formula	space group	method	remark	ΔHf [eV atom⁻¹]	experiment
GeO2 (germanium dioxide)	No. 72	MACE-MPA-0 (machine-learned potential)	-	-1.76	GeO2 (phase not stated): formation enthalpy -580 kJ/mol (298 K)
Ni2CuTeS5	No. 8	MACE-MPA-0 (machine-learned potential)	doubtful: it includes the strain energy of another functional's geometry	-0.09	-
Cr3Au5	No. 65	PBEsol	not the ground state	0.25	-
SrScAs	I4/mmm	PBEsol	-	-0.94	-
BaPdNiGa	No. 160	HSE06	doubtful: it includes the strain energy of another functional's geometry	-0.55	-
VSCl	No. 12	rVV10	-	-1.23	-
WCo4Al	No. 164	r2SCAN	-	-0.04	-
Sc2Pt10SiGe	I4/mmm	r2SCAN+rVV10	-	-0.94	-
LaYPS	No. 160	r2SCAN+D3(BJ)+SOC	doubtful: it includes the strain energy of another functional's geometry	-2.23	-
Fe2Ir3RhPt3	No. 8	HSE06	not the ground state; doubtful	-0.18	-
ZrTaC2	No. 129	HSE06	doubtful: it includes the strain energy of another functional's geometry	-0.89	-
Sc4AlN3	No. 194	SOGGA	doubtful: it includes the strain energy of another functional's geometry	-1.66	-
Sn6CuAg5	R-3	PET-MAD-S 1.6 (machine-learned potential)	-	0.10	-
BeCdSn4Zn2Te8	No. 2	r2SCAN	doubtful: it includes the strain energy of another functional's geometry	-0.18	-
LaYGa2	No. 123	optB88-vdW	doubtful: it includes the strain energy of another functional's geometry	-0.61	-
ZrIr4Sn6	I-42m	PBEsol	-	-0.30	-
Al4CO4	Cmc21	PBEsol	-	-2.30	formation enthalpy -2303 kJ/mol (powder, 298.15 K, vapour pressure measurements)
In4AlSb5	I-4m2	PET-MAD-S 1.6+D3(BJ) (machine-learned potential)	-	-0.20	-
TaNbPt2Si2	Pmn21	r2SCAN	-	-0.81	-
InVSe2	No. 187	LDA	doubtful: it includes the strain energy of another functional's geometry	-0.62	-
NiCu2Al	No. 139	MACE-MPA-0 (machine-learned potential)	-	-0.28	-
PdNi3B2	Fmm2	PET-OMat-S (machine-learned potential)	-	-0.17	-
MnAl (manganese aluminum)	No. 51	HSE06	doubtful: it includes the strain energy of another functional's geometry	0.02	MnAl (phase not stated): formation enthalpy -43.4 kJ/mol
ZnCdHg8S4Se6	C222	PBEsol	doubtful: it relaxed to a cell whose proportions differ from the given one's by over 8%	-0.28	-